DFT results

Cu3TaNbO8 (P1) / DFT-HSE06 (remark: not the ground state) / density: 6.500 g/cm³ / mean distance to the nearest neighbour: 1.903 Å / lattice constant a: 5.197 Å / lattice constant b: 5.442 Å / lattice constant c: 6.075 Å / mean distance from Nb to its 6 nearest neighbours: 2.009 Å
2H-carborundum, Se-for-C substitution (Se$_{C}$), 1 in 36 / DFT-r2SCAN (remark: doubtful: the moment doesn't fit the electron count, so bands are partly filled on this k-mesh) / computed widest gap near the Fermi level: 2.096 eV / computed gap between filled and empty levels: 0.000 eV [measured: undoped SiC (2H, P63mc): band gap 3.33 eV (indirect, exciton gap)]
kappa-AlCo$_{3}$C (Pm-3m), Si-for-Al substitution (Si$_{Al}$), 12.5% Si / optB86b-vdW / density of states within about 0.4 eV of the Fermi level: 0.756 states/eV per atom
In$_{3}$GaMg$_{2}$O$_{8}$ (R3m) / DFT-PBEsol / volume: 12.1 Å³/atom
Sn$_{3}$Ag$_{2}$Se$_{8}$ (C2/m), In-for-Sn substitution (In$_{Sn}$) (site 2 of 2), 1 in 6 / BEEF-vdW / substitution energy: 0.20 eV
Ni$_{4}$Pt$_{4}$Co (I4/mmm) / DFT-r2SCAN / formation energy: -0.07 eV/atom
SrCaAg2As2 (P-3m1), (11-20) surface, 11.1 Å film / HISS / ionization potential: 4.15 eV
SnInPt$_{4}$Ba$_{2}$ (P-3m1) / DFT-PBEsol / shear modulus (Hill average): 26.40 GPa / Young's modulus (Hill average): 69.67 GPa / elastic constant C11: 141.8 GPa / elastic constant C12: 70.52 GPa / elastic constant C13: 26.09 GPa / elastic constant C33: 86.26 GPa
Al$_{2}$GaRu$_{3}$ (Cmmm), neutral Ga antisite on the Al site (Ga$_{Al}$), 24-atom cell, from the pure elements / DFT-HSE06 (remark: doubtful: it includes the strain energy of another functional's geometry) / formation energy: 0.74 eV
CdSb6S8I4 (P-1), neutral Sb vacancy (site 3 of 3), 38-atom cell / DFT-HSE06 (remark: doubtful: this method may have relaxed the cell to another structure than the given one) / computed widest gap near the Fermi level: 1.143 eV / computed gap between filled and empty levels: 0.000 eV
AsP$_{3}$ (Pm), two-dimensional (2D) nanosheet, 1 layer / HSE06+D3(BJ) / computed smallest direct gap: 2.682 eV
Zn$_{2}$PBr (I-42d) / DFT-r2SCAN / lattice constant a: 5.708 Å / lattice constant c: 11.51 Å
PdCo$_{4}$(10-11) slab (P-3m1), 8.8 Å film / DFT (LDA) (remark: doubtful: it includes the strain energy of another functional's geometry) / surface energy: 2.91 J/m2
CoCrV$_{2}$ (P4/mmm) / PBEsol+SOC / magnetic moment: 0.22 μB/atom
zirconium(IV) molybdate (ZrMo$_{2}$O$_{8}$) (P-3m1), As-for-Mo substitution (As$_{Mo}$), 25% As / TASK / net spin moment of the cell: 1.003 μB / largest spin moment on one atom: 0.550 μB
AlZn$_{2}$Nb (P4/mmm), neutral Al antisite on the Zn site (Al$_{Zn}$), 32-atom cell, from the pure elements / DFT-PBEsol / formation energy: -0.16 eV
CoRu$_{4}$Mo(11-20) slab (P-6m2), 4.0 Å film / r2SCAN+rVV10 / work function: 4.31 eV
V$_{2}$Ti$_{4}$C$_{3}$N$_{3}$ (P3m1) / PBEsol+DMFT / largest lasting moment of a d shell in the paramagnet: 0.263 μB / largest instantaneous moment of a d shell: 1.775 μB
RuPdGeSi (Pmn21), Zn substituting for Si, 1 in 8 / DFT (LDA) (remark: doubtful: it includes the strain energy of another functional's geometry) / substitution energy: 1.45 eV
InGeTe (R-3m), sheet, 2 layers / TASK / computed smallest direct gap: 0.351 eV
InCuCa (P-62m) / DFT-HSE06 / computed band gap: 0.00 eV
SnLa$_{2}$MgO$_{6}$(11-20) slab (R-3), 8.5 Å film / DFT-HSE06 / computed smallest direct gap: 4.295 eV
HfCoFeSi$_{2}$ (I-4m2), Au-for-Co substitution (Au$_{Co}$), 1 in 5 / DFT (LDA) (remark: doubtful: it includes the strain energy of another functional's geometry) / substitution energy: 1.73 eV
WNb$_{6}$CN$_{6}$ (Cm), P-for-N substitution (P$_{N}$) (site 3 of 6), 1 in 12 / DFT-PBEsol / substitution energy: 2.69 eV
GaZnIr$_{2}$ (Fm-3m), neutral Ir vacancy (V$_{Ir}$), 32-atom cell, from the pure elements / DFT-r2SCAN (remark: doubtful) / formation energy: 0.97 eV
Ga$_{3}$RhIr$_{2}$Zr$_{3}$(10-10) slab (P-62m), 6.2 Å film / DFT-HSE06 / work function: 3.68 eV
CuPt$_{8}$ (I4/mmm) / SOGGA / density of states within about 0.4 eV of the Fermi level: 1.353 states/eV per atom
orthorhombic FeLuO$_{3}$ (Pnma) / DFT-PBEsol / density of states within about 0.4 eV of the Fermi level: 0.673 states/eV per atom / spin polarisation near the Fermi level: -52.95 % / largest spin moment on one atom: 2.290 μB [measured: FeLuO3 (P63cm): ordered moment 2.84 μB (for Fe, 6 K, neutron diffraction)]
Zr$_{3}$HfS$_{3}$Se$_{5}$ (Cm), Bi-for-Zr substitution (Bi$_{Zr}$) (next to 2 S and 4 Se), 1 in 6 / r2SCAN+D3(BJ) / computed widest gap near the Fermi level: 0.795 eV / computed gap between filled and empty levels: 0.000 eV
Zn$_{3}$Au$_{2}$Nb (P4/mmm) / DFT-PBEsol / formation energy: -0.17 eV/atom
Mo$_{3}$Ta$_{2}$C$_{2}$N$_{3}$ (P3m1), Nb-for-Mo substitution (Nb$_{Mo}$) (site 1 of 3), 1 in 12 / DFT-HSE06 / substitution energy: -1.36 eV
Fe2CoPt2Ni (P4mm) / PET-OMat-S (machine-learned potential) (remark: without LO-TO splitting) / highest zone-center phonon: 252 cm-1